## lithium copper gallium selenide LiCuGa2Se4 (space group I-4, no. 82)
SevenNet-l3i5 (machine-learned potential) results
volume: 23 Å³/atom

## ordered W0.5Mo0.5N (space group P63/mmc, no. 194), -1.5% equibiaxial strain in (0001)
r2SCAN results
volume: 10 Å³/atom

## gallium aluminum phosphide GaAl2P3 (space group P3m1, no. 156)
r2SCAN results
volume: 20 Å³/atom

## Fe2Co2BC (space group Pm), -3% uniaxial strain along [100]
PET-OMat-S (machine-learned potential) results
volume: 10 Å³/atom

## potassium manganese cobalt fluoride K2MnCoF6 (space group P4/mmm, no. 123), uniaxially strained by +0.8% along [100]
PBEsol results
remark: not the ground state
volume: 14 Å³/atom

## Fe-Sn compound Fe3Sn (space group Fm-3m, no. 225), NM calculation
PBEsol results
volume: 12 Å³/atom
expt.: Fe3Sn (P63/mmc): volume = 13.98 Å³/atom (diffraction)

## B2 NiAl (space group Pm-3m, no. 221)
RPBE results
volume: 12 Å³/atom
expt.: volume = 11.96 Å³/atom (diffraction)

## InBSb2 (space group P3m1, no. 156), -1.6% equibiaxial strain in (11-20)
PBEsol results
volume: 25 Å³/atom

## HfNb5Ti4Si6 (space group Amm2)
SevenNet-l3i5 (machine-learned potential) results
volume: 16 Å³/atom

## hafnium zirconium tantalum oxide Hf2ZrTaO8 (space group Pmm2, no. 25)
MACE-MPA-0 (machine-learned potential) results
volume: 11 Å³/atom

## Pb2HfSnO6 (space group Fm-3m), at 4.5 GPa
SevenNet-l3i5 (machine-learned potential) results
volume: 14 Å³/atom

## Ga2AlPAs2 (space group Imm2, no. 44)
r2SCAN results
volume: 22 Å³/atom

## ordered SnS1.5Se0.5 (space group P3m1, no. 156)
PBE+D3(BJ) results
volume: 23 Å³/atom

## Ni2GeSi (space group Pmn21)
PBEsol results
volume: 13 Å³/atom

## lutetium silver vanadium oxide LuAgV4O12 (space group P-1, no. 2), -0.5% equibiaxial strain in (001)
PBEsol results
volume: 15 Å³/atom

## silver tin nitride AgSnN (space group P63mc, no. 186)
PBEsol results
volume: 16 Å³/atom